We ran DFT-PBE on InScO3 (indium scandium oxide) [C2/m, monoclinic] ((010)-plane biaxial strain: +2%) and found that its distance from scandium to the furthest atom in its first coordination sphere is 2.311 angstrom and its ε⊥ (normal to the (010) plane) is -1.225 %.
When rutile HfO2 is calculated with BLYP, the arithmetic mean of the Voigt and Reuss shear moduli is 99.40 GPa, the aggregate Young's modulus Y (VRH) is 255.6 GPa, the c11 is 255.1 GPa, the c12 is 174.4 GPa and the c13 is 130.3 GPa. Experiment gives HfO2 (P21/c) a shear modulus of 109.2 GPa (powder, sonic resonance at room temperature). Experiment gives HfO2 (phase not stated) a Young's modulus of 220 GPa.
We ran MACE-MPA-0 (machine-learned potential) on Na5CoSO2 [P4/mmm] (-1% biaxial strain in the (001) plane) and found that its wavenumber of the lowest-lying optical phonon at the Brillouin zone centre (negative if imaginary) is 77.82 cm-1.
We ran rev-vdW-DF2 on MnHfO2Br2 [Pmm2, orthorhombic] and found that its magnetization M is 0.00 μB/atom.